DFT results

Formula; Space group; Case; Method; Remark; Result; experiment
Mo1 Nb2 Si8 W1; Cmm2; -; r2SCAN; -; "density 6.824 g/cm³; mean distance to the nearest neighbour 2.633 Å; lattice constant a 4.592 Å; lattice constant b 7.984 Å; lattice constant c 9.163 Å; mean distance from the Nb site to its 10 nearest neighbours 2.659 Å"; -
Pt1 S2 Se2 V1; P3̄m1; -0.8% biaxial strain in the (0001) plane; PBE+D3(BJ); -; "density of states within about 0.4 eV of the Fermi level 0.462 states/eV per atom; spin polarisation near the Fermi level 60.33 %; largest spin moment on one atom 1.248 μB; energy relative to the unstrained cell 0.755 meV/atom; mean in-plane stress, positive in tension -0.937 GPa"; -
O5 Ti1 W1; Pmc2₁; -; HSEsol; -; calculated band gap 1.9 eV; -
ordered Ge₀.₅Si₀.₅O₂; R3̄m; -; LAK; doubtful: it includes the strain energy of another functional's geometry; energy of formation -2.3 eV per atom; -
β-CuBr; P63mc; -; SevenNet-l3i5 (machine-learned potential); -; bulk modulus 46 GPa; CuBr (F-43m): bulk modulus = 36.6 GPa (powder, high-pressure neutron diffraction)
bismuth antimonide; P4/mmm; started as Pm; HSE03; -; calculated band gap 0.0 eV; -
WRu3O8; P2/m; +4.5% biaxial strain in the (001) plane, other dimensions held; r2SCAN; -; "energy relative to the unstrained cell 71.66 meV/atom; mean in-plane stress, positive in tension 21.74 GPa"; -
vanadium(IV) sulfide; -; two-dimensional structure; vdW-DF; doubtful; work function 5.6 eV; -